Computed values

According to PBEsol, orthorhombic EuZnGeS₄ (Fddd) (remark: in its own antiferromagnetic order) has a magnetic moment of 0.00 μB per atom. At the BLYP level, hexagonal PrNi₅ intermetallic (P6/mmm) (remark: 4f moments left out) shows a magnetic moment of 0.25 μB per atom. According to PBE, tetragonal pentamolybdenum trisilicide has a magnetic moment of 0.00 μB per atom. According to BEEF-vdW, CeNiC2 (Amm2) (remark: in its own antiferromagnetic order) has a magnetic moment of 0.00 μB per atom. At the r2SCAN+D4 level, joegoldsteinite (manganese thiochromite) shows a magnetic moment of 0.86 μB per atom. In experiments on it, the saturation moment per atom is 0.186 μB (spinel, low temperature, canted Mn sublattice). At the BLYP level, hexagonal nickel molybdenum oxide Ni₂Mo₃O₈ (P6₃mc) (remark: in its own antiferromagnetic order) shows a magnetic moment of 0.00 μB per atom. According to r2SCAN0, trigonal europium cadmium phosphide EuCd₂P₂ (P3̄m1) has a magnetic moment of 1.40 μB per atom. In the lab, it shows a saturation moment per atom of 1.38 μB (trigonal CaAl2Si2-type, 1.8 K, magnetometry). According to LAK, NaCrSi2O6 (C2/c) has a magnetic moment of 0.30 μB per atom. According to BEEF-vdW, MoPt2-type VPt₂ (Immm) has a magnetic moment of 0.00 μB per atom. At the PBE0 level, CsGdHgSe3 (Cmcm) (remark: in its own antiferromagnetic order) shows a magnetic moment of 0.00 μB per atom. At the rVV10 level, Li3NiCoMnO6 (C2) shows a magnetic moment of 0.08 μB per atom. According to HSE06+D3, monoclinic tungsten oxide W₁₀O₂₉ (P2/m) has a magnetic moment of 0.00 μB per atom. According to revPBE, L12 Fe₃Pt (Pm3̄m) has a magnetic moment of 2.17 μB per atom. Measurements on Fe3Pt (Pm-3m) find a saturation moment per atom of 2.2 μB (Cu3Au (L1_2) type, ordered, extrapolated to 0 K, magnetization). According to HSEsol, D022 VPt₃ (I4/mmm) has a magnetic moment of 0.28 μB per atom. When it is measured, the saturation moment per atom is 0.025 μB (4.2 K, high-field magnetization to 150 kOe). According to optB86b-vdW, C16 Zr₂Ni (I4/mcm) has a magnetic moment of 0.00 μB per atom. According to MS2, C40 tantalum disilicide has a magnetic moment of 0.00 μB per atom. According to MS2, hcp terbium (P6₃/mmc) (remark: 4f moments left out) has a magnetic moment of 0.00 μB per atom. Experimentally, it has a saturation moment per atom of 9.34 μB (low-temperature saturation magnetization). At the optB86b-vdW level, A15 niobium-germanium shows a magnetic moment of 0.00 μB per atom. At the r2SCAN+rVV10 level, pyrite-type rhodium diselenide shows a magnetic moment of 0.00 μB per atom. According to LAK, GdPd (Cmcm) has a magnetic moment of 3.81 μB per atom. At the LDA level, nine-layer rhombohedral barium ruthenate shows a magnetic moment of 0.00 μB per atom. In the lab, BaRuO3 (3C cubic perovskite, Pm-3m) shows a saturation moment per atom of 0.16 μB. According to r2SCAN+D3, ferberite (iron tungstate) (remark: D3 may have made this false; in its own antiferromagnetic order) has a magnetic moment of 0.00 μB per atom. At the SCAN level, orthorhombic vanadium(III) oxychloride (Pmmn) (remark: in its own antiferromagnetic order) shows a magnetic moment of 0.00 μB per atom. According to PBEsol, orthorhombic thulium orthoferrite (Pnma) (remark: in its own antiferromagnetic order; 4f moments left out) has a magnetic moment of 0.00 μB per atom. According to HSE06, orthorhombic cobalt monoboride (Pnma) has a magnetic moment of 0.00 μB per atom. At the HSE06+D3 level, orthorhombic Eu₃Sb₄S₉ (Pnma) shows a magnetic moment of 1.31 μB per atom. At the r2SCAN+rVV10 level, C15 HfV2 (Fd-3m) shows a magnetic moment of 0.13 μB per atom. According to r2SCAN+D3, Cr (Im-3m) (remark: in its own antiferromagnetic order) has a magnetic moment of 0.00 μB per atom. At the HSE06 level, orthorhombic manganese(III) oxide (Pbca) (remark: in its own antiferromagnetic order) shows a magnetic moment of 0.00 μB per atom. At the HSE06 level, monoclinic sodium nickel oxide (remark: in its own antiferromagnetic order) shows a magnetic moment of 0.00 μB per atom. At the BEEF-vdW level, ε-iron monosilicide (P2₁3) shows a magnetic moment of 0.00 μB per atom. As measured, FeSi (phase not stated) has a saturation moment per atom of 0.1 μB (5 K, disordered alloy, per Fe atom, magnetisation measurements). According to optB86b-vdW, KEuSiS4 (P21) has a magnetic moment of 0.86 μB per atom.